Computed values

compound & space group & case & method & calculated energy band gap [eV] & experimental value \\
\hline
tetragonal ZrV$_2$Ge$_2$ & P4/mbm & - & PBEsol & 0.00 & - \\
monoclinic In$_3$Al$_2$P$_3$Sb$_2$ & Cm & (0 1 0) face, 6.3 Å slab & HSE06 & 0.99 & - \\
hexagonal ScRuSi & P-62m & (10-10) face, 17.8 Å slab & HSE06 & 0.00 & bulk ScRuSi (Pnma): band gap = 0 eV (a metal, no gap) \\
tetragonal Fe$_2$IrAl$_3$ & P4/mmm & (1 1 0) face, 8.2 Å slab & HSE03 & 0.00 & - \\
tetragonal VRh$_2$Ga & P4/mmm & (1 1 0) face, 7.9 Å slab & r2SCAN & 0.00 & - \\
monoclinic Hf$_3$S$_5$Se & Cm & - & rMGGAC & 1.53 & Hf3S5Se (alloy, P-3m1): band gap = 1.73 eV (300 K, optical absorption edge) \\
MnGe2 & I4/mcm & - & HSE06 & 0.00 & - \\
rhombohedral Ti$_4$Ru & R-3m & - & HSE06 & 0.00 & - \\
rhombohedral MgLa$_2$HfO$_6$ & R-3 & (11-20) face, 11.4 Å slab & HSE06 & 5.17 & - \\
orthorhombic cesium bromodiiodide & Pnma & - & HSE06 & 3.00 & - \\
orthorhombic LaYNiCu & Amm2 & (0 1 0) face, 3.8 Å slab & HSE06 & 0.00 & - \\
trigonal CoNiCu$_6$ & P3m1 & (11-20) face, 6.2 Å slab & HSE06 & 0.00 & - \\
orthorhombic lithium peroxide & Pnma & (0 0 1) face, 6.2 Å slab & r2SCAN & 2.22 & bulk LiO (P63/mmc): optical gap = 3.0 eV (powder, 295 K, UV/Vis diffuse reflectance) \\
orthorhombic TaRh$_2$ & Cmcm & (0 0 1) face, 5.8 Å slab & r2SCAN & 0.00 & - \\
trigonal Ni$_2$Ga$_2$Al & P-3m1 & (11-20) face, 4.0 Å slab & LDA & 0.00 & - \\
trigonal Mg$_2$Ga$_2$S$_2$Se$_3$ & P-3m1 & two-dimensional structure, thickness 1 layer & rVV10 & 0.59 & - \\